{"compound": "Hf2CS MAX phase", "system": "-2% biaxial strain in the (0001) plane", "method": "PET-OMAD-S (machine-learned potential)", "volume [Å³ per atom]": 14.1}
{"compound": "TiCu2Al", "space_group": "P4/mmm", "method": "r2SCAN meta-GGA", "volume [Å³ per atom]": 13.6, "experimental value": "TiCu2Al (Fm-3m): volume 13.66 Å³/atom (diffraction)"}
{"compound": "Ca3SiO", "space_group": "Imma", "method": "r2SCAN meta-GGA", "volume [Å³ per atom]": 20.9, "experimental value": "Ca3SiO (Pnma): volume 20.98 Å³/atom (diffraction)"}
{"compound": "Mg3CdTi4N8", "space_group": "P1, no. 1", "method": "DFT (PBEsol)", "volume [Å³ per atom]": 12.6}
{"compound": "TaMn4Au", "space_group": "F-43m, no. 216", "method": "TM", "volume [Å³ per atom]": 12.7}
{"compound": "Cs3RbOBr2", "space_group": "Immm", "method": "DFT-LDA", "volume [Å³ per atom]": 36.7}
{"compound": "HfZr2Pt4Ge2Si2", "space_group": "Immm, no. 71", "method": "DFT (PBEsol)", "volume [Å³ per atom]": 16.3}
{"compound": "beta-O", "space_group": "R-3m", "system": "at 0.5 GPa", "method": "HSE06+D3", "remark": "doubtful: the pseudopotential, basis or grid may have caused an error", "volume [Å³ per atom]": 17.5}
{"compound": "HfGe2", "space_group": "Cmcm", "system": "+1% uniaxial strain along [001]", "method": "DFT (PBEsol)", "volume [Å³ per atom]": 17.4, "experimental value": "unstrained HfGe2 (Cmcm): volume 18.03 Å³/atom (diffraction)"}
{"compound": "ordered Cd0.625Hg0.375S", "space_group": "P3m1, no. 156", "system": "+0.8% biaxial strain in the (11-20) plane", "method": "Stillinger-Weber (force field)", "volume [Å³ per atom]": 25.2}
{"compound": "Sr3Ca3SeTeS4", "space_group": "C2", "method": "r2SCAN meta-GGA", "volume [Å³ per atom]": 27.5}
{"compound": "ordered RbTe0.75Se0.25", "space_group": "Pm, no. 6", "system": "+1.5% biaxial strain in the (001) plane", "method": "r2SCAN meta-GGA", "volume [Å³ per atom]": 39.6}
{"compound": "Ba2ScBiO6", "space_group": "Fm-3m, no. 225", "method": "HSE06 hybrid DFT", "volume [Å³ per atom]": 14.6}
{"compound": "MgNi2Al", "space_group": "Fm-3m", "method": "vdW-DF-cx", "volume [Å³ per atom]": 12.6}
{"compound": "Ga4GeSb2Se", "space_group": "I-42m, no. 121", "method": "vdW-DF2", "volume [Å³ per atom]": 30.4}
{"compound": "SbAs3S4Te2", "space_group": "Cm, no. 8", "method": "HSE06 hybrid DFT", "volume [Å³ per atom]": 33.1}
{"compound": "Ge3Sn", "space_group": "Fm-3m", "method": "DFT (PBEsol)", "volume [Å³ per atom]": 20.2}
{"compound": "Y2AgCd", "space_group": "P4/mmm, no. 123", "system": "+2.4% biaxial strain in the (001) plane", "method": "r2SCAN meta-GGA", "volume [Å³ per atom]": 25.6}
{"compound": "Au3Ni4In2", "space_group": "C2/m, no. 12", "system": "-1% biaxial strain in the (001) plane", "method": "HSE06 hybrid DFT", "volume [Å³ per atom]": 14.7}
{"compound": "K2LaReN4", "space_group": "I-4, no. 82", "method": "PET-OMat-S (machine-learned potential)", "remark": "doubtful: it relaxed to a cell whose proportions differ from the given one's by over 8%", "volume [Å³ per atom]": 21.2}
{"compound": "Rb3VCO8", "space_group": "Cm, no. 8", "method": "DFT (PBEsol)", "volume [Å³ per atom]": 16.4}
{"compound": "CsCdCoH6", "space_group": "P312, no. 149", "system": "at 9 GPa", "method": "AM05", "volume [Å³ per atom]": 11.2}
{"compound": "2H-CuGaO2", "space_group": "P63/mmc", "system": "+1% uniaxial strain along [0001]", "method": "MACE-MPA-0 (machine-learned potential)", "volume [Å³ per atom]": 11.5, "experimental value": "unstrained CuGaO2 (R-3m): volume 11.32 Å³/atom (diffraction)"}
{"compound": "PdNi2", "space_group": "C2/m, no. 12", "method": "PET-OMat-S (machine-learned potential)", "volume [Å³ per atom]": 12.4}